Simulation summary

- Sc4SnTe3 (space group I4/mmm): r2SCAN+rVV10 Sc 3d electron count per atom (filled states) 1.9, centre of gravity of the occupied Sc 3d states with respect to the Fermi energy -2.73 eV, Sn 5s electron count per atom (filled states) 1.5, centre of gravity of the occupied Sn 5s states with respect to the Fermi energy -7.85 eV, Sn 5p electron count per atom (filled states) 3.4, centre of gravity of the occupied Sn 5p states with respect to the Fermi energy -2.20 eV
- Nb12PtAl3 (space group Pmmm): r²SCAN free-carrier plasma frequency 2.86 eV, rms Fermi velocity ⟨v_F²⟩^(1/2) 2.18 ×10⁵ m/s, electrical resistivity times electron MFP 14.4 ×10⁻¹⁶ Ω m², ħω_p,min 2.51 eV, maximum Drude plasma frequency 3.06 eV, resistivity–mean free path product along the best axis 13.0 ×10⁻¹⁶ Ω m²
- Li3Tb2ErSe6 (space group C2/m): r²SCAN dNN(Er–Se) 2.83 angstrom, dNN(Li–Se) 2.83 angstrom, dNN(Tb–Se) 2.86 angstrom
- BaPd5Au7 (space group Imm2): r²SCAN mean ε2 over 800–2500 nm (interband only, no Drude term) 38
- CoRh2Se2 (space group Ibam): r²SCAN product of resistivity and electron mean free path along the least favourable axis 55.6 ×10⁻¹⁶ Ω m²
- Ca2Co2B2P4O16(OH)2·4H2O (space group P-1): r2SCAN+U hole mass along the a-axis 26 m_e
- Fe2P-type Mn2P (space group P-62m): r²SCAN unscreened Drude plasma energy 2.55 eV, lowest bulk plasmon energy 21.24 eV, solar absorptance αs (opaque) 45 %, light transmittance τv of a 10 nm layer 25 %, mean ε2 over 800–2500 nm (interband only, no Drude term) 37
- ScPd6In5 (space group Cmmm): r²SCAN atomic volume 17 A^3/atom
- Fe4Ir2InSi (space group P-4m2): r²SCAN mean ε2 over 800–2500 nm (interband only, no Drude term) 32
- Sc4Ru3Pt (space group R-3m): r²SCAN dip position in the reflection spectrum 440 nm, reflectivity at the dip 36 %
- Pd8AlP2 (space group C2/m): r²SCAN density of states at the Fermi level 0.32 per eV per atom
- Rh2VO6 (space group P321): r²SCAN free-carrier plasma frequency 0.98 eV, rms Fermi velocity ⟨v_F²⟩^(1/2) 0.97 ×10⁵ m/s, electrical resistivity times electron MFP 53.4 ×10⁻¹⁶ Ω m², ħω_p,min 0.86 eV, maximum Drude plasma frequency 1.19 eV, resistivity–mean free path product along the best axis 38.0 ×10⁻¹⁶ Ω m²
- PtSeS (space group C2/m): r²SCAN r2SCAN Eg w/o SOC 0.84 eV
- PbErCuSe3 (space group Pnma): r²SCAN effective mass of electrons 0.59 m_e
- Ba3Lu4O9 (space group R3): GW (G₀W₀@r2SCAN) calculated smallest direct gap 5.47 eV, quasiparticle residue at the top of the valence band 0.77, quasiparticle residue at the bottom of the conduction band 0.84, calculated SOC-corrected band gap 5.29 eV, calculated direct gap Eg,dir with spin-orbit coupling included 5.29 eV [measured: band gap 5.64 eV (powder, diffuse reflectance)]
- AgZnRuF6 (space group P-31c): HSE06 maximum absolute local magnetic moment on Ru (atomic-sphere integration) 0.67 Bohr magnetons